Simulation summary

rutile NbO2 (space group P42/mnm); DFT-PBE; V/N: 12.0 Å3/atom; vs measured: NbO2 (I41/a): volume 11.69 Å³/atom (diffraction)
Si5Ge3Sn2 (space group R3m); GFN1-xTB (tight binding); V/N: 24.3 Å3/atom
Li2TaSbO6 (space group R3), at a pressure of 6 GPa; MACE-MPA-0 (machine-learned potential); V/N: 10.4 Å3/atom
Ga4Se3S (space group P3m1); PBE+D3(BJ); V/N: 23.8 Å3/atom
Ba3Ru2SnO9 (space group Cmmm); DFT-PBE; V/N: 13.7 Å3/atom
Zr3GeO8 (space group I-42m), biaxial ε∥ = +0.8%, (001) plane; DFT (LDA); V/N: 10.7 Å3/atom; vs measured: unstrained Zr3GeO8 (I-42m): volume 10.91 Å³/atom (diffraction)
TiW7 (space group P2/m); DFT (r2SCAN); V/N: 15.9 Å3/atom
GeTiO4 (space group Cmmm); DFT-PBEsol; V/N: 9.9 Å3/atom
ZrTi3O8 (space group C222); rigid-ion Morse (force field); V/N: 12.1 Å3/atom
AuCs (space group Pm-3m); PET-MAD-S 1.6 (machine-learned potential); V/N: 38.5 Å3/atom; vs measured: volume 38.71 Å³/atom (diffraction)
Nb2TiVSe8 (space group C2/m); DFT-PBEsol; V/N: 20.4 Å3/atom
Mg3Cu3S5Se (space group P3m1); DFT (r2SCAN); V/N: 20.5 Å3/atom
Ni3Au3Sn2 (space group Pm), biaxial ε∥ = -0.5%, (001) plane; DFT-PBEsol; V/N: 15.4 Å3/atom
L12 LaSn3, +2.25% axial strain in the [001] direction; DFT (LDA); V/N: 26.3 Å3/atom; vs measured: unstrained LaSn3 (Pm-3m): volume 27.34 Å³/atom (diffraction)
Sb4S3Te3 (space group P2/m); PBE+D3(BJ); V/N: 27.5 Å3/atom
SiSn (space group Pmma), biaxial ε∥ = -1.6%, (001) plane; GFN1-xTB (tight binding); V/N: 26.6 Å3/atom
L12 Cu3Al; DFT (r2SCAN); V/N: 12.1 Å3/atom
Ga3BSb4 (space group R3m); DFT-PBEsol; V/N: 25.8 Å3/atom
CsAu3O2 (space group P-3m1); DFT (r2SCAN); V/N: 26.1 Å3/atom
CdMnTe2 (space group Cm), -1.5% biaxial strain in the (001) plane; CHGNet 0.3.0 (machine-learned potential); V/N: 33.9 Å3/atom
forsterite (Mg2SiO4), -3% axial strain in the [100] direction; rigid-ion Morse (force field); V/N: 10.4 Å3/atom; vs measured: unstrained Mg2SiO4 (Pnma): volume 10.34 Å³/atom (diffraction)
21R-SiC (space group R3m), +1.5% axial strain in the [0001] direction; SevenNet-0 (machine-learned potential); V/N: 10.6 Å3/atom; vs measured: unstrained SiC (P3m1): volume 10.34 Å³/atom (diffraction)
Si3GeO8 (space group R-3), +1.5% biaxial strain in the (0001) plane; rigid-ion Morse (force field); V/N: 8.3 Å3/atom
β-MgSO4; MACE-MPA-0 (machine-learned potential); V/N: 11.7 Å3/atom; vs measured: volume 11.35 Å³/atom (293 K, diffraction)